Calculated properties

Task: estimate the GFN1-xTB (tight binding) result for Al5P4Sb (I-4) (remark: without LO-TO splitting).
Answer: highest-frequency Γ mode without LO–TO splitting 414 cm^-1

Task: estimate the r²SCAN result for Sc3BAlN5 (Cm) (remark: without LO-TO splitting).
Answer: highest-frequency Γ mode without LO–TO splitting 1174 cm^-1

Task: estimate the MACE-MPA-0 (machine-learned potential) result for HfGeO4 (P-421m) (remark: without LO-TO splitting).
Answer: highest-frequency Γ mode without LO–TO splitting 780 cm^-1

Q: What does MACE-MPA-0 (machine-learned potential) give for BaAuInAs2 (P3m1) (-1.5% uniaxial strain along [0001]) (remark: without LO-TO splitting)?
A: The highest-frequency Γ mode without LO–TO splitting is 165 cm^-1.

Experiment gives BiSbSe2Te (R3m) a highest zone-centre phonon of 186.6 cm⁻¹ (5 K, polarised Raman scattering).
Task: estimate the LDA result for BiSbSe2Te (R3m) (remark: without LO-TO splitting).
Answer: highest-frequency Γ mode without LO–TO splitting 181 cm^-1

Q: What does GGA-PBE give for a sheet of MoTe2 (molybdenum telluride) (+1% in-plane biaxial strain) (remark: without LO-TO splitting)?
A: The highest-frequency Γ mode without LO–TO splitting is 279 cm^-1.

Measurements on LiH2N (tetragonal lithium amide, I-4) find a highest zone-centre phonon of 3324 cm⁻¹ (powder, Raman microscopy).
Q: What does PBE+D3(BJ) give for LiH2N (Fddd) (remark: without LO-TO splitting)?
A: The highest-frequency Γ mode without LO–TO splitting is 3418 cm^-1.

Q: What does GGA-PBE give for RuSi2 (Fm-3m) (remark: without LO-TO splitting)?
A: The highest-frequency Γ mode without LO–TO splitting is 250 cm^-1.

Task: estimate the MACE-MPA-0 (machine-learned potential) result for Ba2ZnN2 (barium zinc nitride) (I4/mmm) (biaxial ε∥ = -1%, (100) plane) (remark: without LO-TO splitting).
Answer: highest-frequency Γ mode without LO–TO splitting 652 cm^-1

Q: What does MACE-MPA-0 (machine-learned potential) give for Li2ZnO2 (lithium zinc oxide) (P2_1/c) (remark: without LO-TO splitting)?
A: The highest-frequency Γ mode without LO–TO splitting is 617 cm^-1.

Task: estimate the MEAM (force field) result for intermetallic Fe3Co2Ni (P4/mmm) (remark: without LO-TO splitting).
Answer: highest-frequency Γ mode without LO–TO splitting 282 cm^-1

Q: What does MACE-MPA-0 (machine-learned potential) give for KZn4PO3 (P-6m2) (remark: without LO-TO splitting)?
A: The highest-frequency Γ mode without LO–TO splitting is 543 cm^-1.